Simulation summary

| Formula | Symmetry | Case | Method | Remark | Result | experiment |
|---|---|---|---|---|---|---|
| C15 CaPt₂ | #227 | - | DFT-PBEsol | without LO-TO splitting | highest phonon wavenumber at q = 0 (without LO–TO splitting) 227 cm⁻¹ | - |
| α-CsPbI₃ | - | - | GLLB-SC | - | electron effective mass 0.20 mₑ | - |
| Al1 Au2 Zr1 | #194 | - | DFT (LDA) | - | average volume per atom 17.8 Å³/atom | - |
| C₁₇H₂₂B₁₀ | #2 | at 1 gigapascals | HSE06+D3 | - | calculated energy band gap 2.64 eV | - |
| Fe5 Hg1 | #65 | - | DFT-PBEsol | - | polycrystalline longitudinal elastic wave velocity vl 4.970 km/s; transverse sound velocity vt of the polycrystalline aggregate 2.502 km/s; θD^el 358.9 K | - |
| L12 PtNi₃ | #221 | under biaxial strain of +2% in the (111) plane, other dimensions fixed | DFT-PBEsol | - | mean nearest-neighbour distance 2.562 angstrom; distance from platinum to the closest atom in its first coordination shell 2.562 angstrom; distance from platinum to the furthest atom in its first coordination sphere 2.596 angstrom | - |
| Sr3Bi2Se6 | R-3m | - | HSEsol | - | calculated direct band gap 1.249 eV | - |
| YSeCl | Pmmn | - | r²SCAN50 | - | lowest photon energy hν with α ≥ 10 μm⁻¹ 6.471 eV; reflectance R at λ = 589 nm 10.46 %; refractive index n (λ = 589 nm) 1.956; optical extinction coefficient at a wavelength of 589 nm 0.000; refractive index n (λ = 193 nm) 2.935; optical extinction coefficient at a wavelength of 193 nm 0.075 | - |
| Cd2 Hg2 Se5 Zn1 | #119 | -2% [001] uniaxial strain | DFT-HSE06 | - | mean ε_trans 0.841 % | - |
| ZrSeTe | Immm | at 4.5 GPa | rVV10 | - | mass per unit volume 6.222 g/cm^3; mean nearest-neighbour distance 2.726 angstrom; Zr-site bond length averaged over the 4 nearest neighbours 2.777 angstrom | - |
| lakargiite (CaZrO₃) | - | at 8 gigapascals | MACE-MPA-0 (machine-learned potential) | - | average volume per atom 12.7 Å³/atom | CaZrO3 (Pnma) at ambient pressure: volume 12.87 Å³/atom (diffraction) |
| alpha-O | - | - | HSE06+D3 | - | unit-cell parameter a 6.044 angstrom; unit-cell edge length b 3.435 angstrom; lattice parameter c 4.319 angstrom; mass per unit volume 1.407 g/cm^3; mean nearest-neighbour distance 1.209 angstrom; conventional unit cell angle β 122.6 ° | density 1.53 g/cm³ (α, crystallographic) |
| Au2 Ge1 Se3 | #8 | - | N12-SX | - | calculated energy band gap 0.00 eV | - |
| Ge1 O3 Ti1 | #99 | at 16 gigapascals | HSEsol | - | electron effective mass 0.34 mₑ | - |
| Sn2 Te3 | #166 | constrained to the Pt₂Te₃ lattice | DFT-PBEsol | - | calculated energy band gap 0.00 eV | - |
| Ag1 Au4 Pt2 Ru1 | #166 | - | DFT-r2SCAN | - | net magnetization 0.31 μ_B/atom | - |